With PBEsol, we obtain for MnRhGe (space group P-62m) (uniaxially strained by -3% along [1-100]) a cell length a of 6.345 Å, a lattice constant c of 3.616 Å, a crystallographic density D_x of 8.945 g/cm^3, an average nearest-neighbour interatomic distance of 2.480 Å, a min. Rh–1NN distance of 2.404 Å and a longest Rh bond length in the first coordination shell of 2.452 Å. Experimentally, unstrained MnRhGe (C22 type, P-62m) has a = 6.55, c = 3.56 Å.
Calculations on K2Ni2Sn2O7 (space group P-31m) with PBE+U yield a cell length a of 5.445 Å and a lattice constant c of 7.096 Å.
Calculations on 4H-Ge with PBE yield a cell length a of 4.075 Å, a lattice constant c of 13.34 Å, a crystallographic density D_x of 5.031 g/cm^3, an average nearest-neighbour interatomic distance of 2.493 Å and a minimum nearest-neighbour distance for Ge of 2.490 Å. As measured, it has a = 3.99, c = 13.107 Å (4-layer polytype, powder X-ray diffraction refinement). As measured, Ge (cubic, Fd-3m) has a density of 5.323 g/cm³ (298 K).
With r²SCAN, we obtain for ScPb2NbO6 (space group Amm2) a cell length a of 8.063 Å, a b-axis lattice constant of 5.841 Å, a lattice constant c of 5.947 Å, a crystallographic density D_x of 7.688 g/cm^3, an average nearest-neighbour interatomic distance of 2.033 Å and a min. O–1NN distance of 1.858 Å.
Calculations on NiSi (space group Pmmn) (uniaxially strained by +1.2% along [010]) with PBEsol yield a cell length a of 2.924 Å, a b-axis lattice constant of 3.311 Å, a lattice constant c of 4.676 Å, a crystallographic density D_x of 6.368 g/cm^3, an average nearest-neighbour interatomic distance of 2.332 Å and a min. Si–1NN distance of 2.332 Å. Measurements on NiSi (Pmmn) find a = 3.027 Å (powder XRD, on the paper's own axes). Measurements on unstrained NiSi (B31 (MnP type), Pnma) find a density of 5.86 g/cm³.
Calculations on IrPtSi2 (space group P2_1/m) (+1% equibiaxial strain in (010)) with PBE yield a cell length a of 5.527 Å, a b-axis lattice constant of 3.549 Å, a lattice constant c of 6.156 Å, a crystallographic density D_x of 12.20 g/cm^3, an average nearest-neighbour interatomic distance of 2.428 Å and a min. Ir–1NN distance of 2.414 Å.
Calculations on InGa3O6 (space group R3) (+2% equibiaxial strain in (0001)) with PBEsol yield a cell length a of 5.237 Å, a lattice constant c of 13.48 Å, a crystallographic density D_x of 6.533 g/cm^3, an average nearest-neighbour interatomic distance of 1.975 Å, a min. Ga–1NN distance of 1.948 Å and a longest Ga bond length in the first coordination shell of 2.122 Å.
With PBE, we obtain for Sc3InN4 (space group P-43m) (+0.5% equibiaxial strain in (111)) a cell length a of 4.940 Å, a crystallographic density D_x of 4.211 g/cm^3, an average nearest-neighbour interatomic distance of 2.125 Å, a min. N–1NN distance of 2.113 Å, a longest N bond length in the first coordination shell of 2.205 Å and a lattice strain Δd/d_0 of the (111) planes of -0.406 %.